Simulation summary

With Boltzmann equation in r2SCAN, we obtain for Li₃SbO₄ (space group P2/c) a ratio of coherence conductivity κc to total lattice thermal conductivity κL at room temperature (BTE with the r2SCAN functional) of 11.54 %, a r2SCAN Boltzmann-transport lattice thermal conductivity anisotropy (highest/lowest direction) at room temperature of 1.38, a r2SCAN BTE phonon thermal conductivity κph in the direction of poorest heat conduction at room temperature of 3.84 W/mK, a mean relative spectral width of the phonon modes at room temperature from Boltzmann transport theory at the r²SCAN level of 3.99 % and a r²SCAN-calculated mean κph at room temperature of 4.45 W/mK. Calculations on defect chalcopyrite CdIn2Te4 (space group I-4) with Boltzmann equation in r2SCAN+rVV10 yield a ratio of coherence conductivity κc to total lattice thermal conductivity κL at room temperature (BTE with the r2SCAN functional) of 1.68 %, a r2SCAN Boltzmann-transport lattice thermal conductivity anisotropy (highest/lowest direction) at room temperature of 1.09, a r2SCAN BTE phonon thermal conductivity κph in the direction of poorest heat conduction at room temperature of 2.59 W/mK, a mean relative spectral width of the phonon modes at room temperature from Boltzmann transport theory at the r²SCAN level of 1.18 % and a direction-averaged lattice contribution to the thermal conductivity at room temperature from Boltzmann transport theory at the r2SCAN level of 2.67 W/mK. Measurements on it find a thermal conductivity of 1.2 W/(m K) (300 K).